Compound & Space group & System & expt. & Method & Remark & Result \\
\hline
Li3CuO2 & Ibam & - & - & r2SCAN & - & calculated density 3.53 g/cm3; signed distance to the hull of all other phases (positive above) 22 meV per atom; E_coh 4.01 eV per atom \\
Na2MnSnSe4 & I-4, tetragonal & - & - & HSE06 & - & calculated direct gap E_g^dir 2.34 eV \\
VNiAs & Pnma, orthorhombic & - & - & PBEsol+DMFT at 600 K with a fixed double counting & - & share of the density of states projected onto magnetic ions at the poorer gap edge in dynamical mean-field theory (0 if there is no gap or a wide band sets it) 0.0 % \\
VMn4P4 & I4/m, tetragonal & - & - & PBEsol & - & calculated density 5.93 g/cm3; total density of states (TDOS) at E_F 0.61 per eV per atom \\
LaNdSiS & I-4m2 & - & - & r2SCAN+rVV10 & - & calculated density 5.32 g/cm3; signed distance to the hull of all other phases (positive above) 49 meV per atom; total density of states (TDOS) at E_F 0.24 per eV per atom \\
Sc3TaCo4 & Im-3m, cubic & - & - & PBE & - & calculated density 7.62 g/cm3; signed distance to the hull of all other phases (positive above) 21 meV per atom; E_coh 5.39 eV per atom; total density of states (TDOS) at E_F 0.46 per eV per atom \\
Mn3Rh4Bi & R-3m, rhombohedral & transition: Curie & - & r2SCAN linear response, Monte Carlo & - & Curie temperature from linear response 612 K \\
NaAuS & P42/ncm, tetragonal & - & - & r2SCAN+rVV10 & - & mean atomic volume 22.5 A^3/atom \\
Tl2CdHfO4 & P2/m, monoclinic & - & - & HSE06+D3 & - & E_f -1.74 eV per atom \\
Fe2BTe4O12 & I212121, orthorhombic & - & - & r2SCAN+U & - & maximum on-site magnetic moment 3.78 μB; saturation magnetisation μ_0M_s 0.00 T; energy gain of the FM state over the most stable alternative spin configuration -3.6 meV per magnetic atom \\
LiYbSi2O6 & C2/c, monoclinic & - & - & r2SCAN & - & calculated density 4.68 g/cm3; signed distance to the hull of all other phases (positive above) 24 meV per atom; E_coh 6.06 eV per atom \\
Li7NdC2 & P4/mmm, tetragonal & - & - & optB88-vdW & - & mean atomic volume 19.7 A^3/atom \\
CaThF5 & P212121, orthorhombic & - & - & r2SCAN & - & maximum on-site magnetic moment 0.20 μB; saturation magnetisation μ_0M_s 0.00 T; energy gain of the FM state over the most stable alternative spin configuration -1 meV per magnetic atom \\
Hg3O & P42/ncm & - & - & r2SCAN+rVV10 & - & net magnetization 0.00 μ_B/atom \\
YMn6AlO9 & Cm & - & - & r2SCAN+U & - & maximum on-site magnetic moment 4.03 μB; saturation magnetisation μ_0M_s 0.00 T; energy gain of the FM state over the most stable alternative spin configuration -144 meV per magnetic atom \\
Ho(OH)3 & R3, rhombohedral & - & - & HSE06 & 4f levels left out & calculated direct gap E_g^dir 5.81 eV \\
LuCu3Se3 & P-31m, trigonal & - & - & HSE06 & - & calculated energy gap 1.94 eV \\
Hf3Ir3Ge2 & Cmcm, orthorhombic & - & - & r2SCAN & - & calculated density 14.92 g/cm3; signed distance to the hull of all other phases (positive above) 144 meV per atom; E_coh 6.82 eV per atom; total density of states (TDOS) at E_F 0.56 per eV per atom \\
WNiIr & P21/m, monoclinic & compare: mixture & - & PBE & - & DFT-PBE atomic volume 13.80 A^3/atom; GGA-PBE formation energy E_form -0.224 eV per atom \\
CuAuIn2Te4 & P-42m, tetragonal & - & - & r2SCAN+rVV10 & - & shear modulus G 13 GPa; Young's modulus of elasticity 33 GPa \\
CsSn2I5 & I4/mcm & - & - & HSE06 & - & calculated direct gap E_g^dir 2.35 eV \\
orthorhombic K3SbS4 & - & - & - & r2SCAN+rVV10 & - & net magnetization 0.00 μ_B/atom \\
CuUN2 & R-3m, rhombohedral & - & - & r2SCAN & the crystal is unstable & energy release (−ΔE) for reaction with water ice 1.51 eV per molecule \\
cubic NaMn7O12 & - & - & - & r2SCAN+U & - & calculated density 5.07 g/cm3; signed distance to the hull of all other phases (positive above) 8 meV per atom; total density of states (TDOS) at E_F 0.19 per eV per atom \\
double perovskite Cs2NaYCl6 & - & - & volume = 30.97 Å³/atom (diffraction) & the RPA on the volume (on PBEsol's orbitals) & - & RPA equilibrium volume 30.45 A^3/atom \\
RaF2 & Fm-3m & - & - & r2SCAN & - & E_f -4.07 eV per atom \\
Os3Be5Si & P-62m, hexagonal & - & - & r2SCAN & - & net magnetization 0.00 μ_B/atom \\
hexagonal Y2O2S & - & - & band gap = 4.7 eV & r2SCAN & - & calculated energy gap 3.42 eV \\
LiH & P63/mmc, hexagonal & - & LiH (Fm-3m): bulk modulus = 32.35 GPa (single crystal, 298 K, 7Li isotope, adiabatic) & PBE & - & bulk modulus 30 GPa \\
Sc6ZnAlO2 & Fm-3m, cubic & - & - & r2SCAN & - & net magnetization 0.00 μ_B/atom \\
Nb2SeI6 & C2/c & - & - & r2SCAN+rVV10 & - & calculated density 5.19 g/cm3; signed distance to the hull of all other phases (positive above) 8 meV per atom; E_coh 3.42 eV per atom \\
Cs2NaAlP2 & Ibam, orthorhombic & - & - & vdW-DF3-opt2 & - & E_f -0.62 eV per atom \\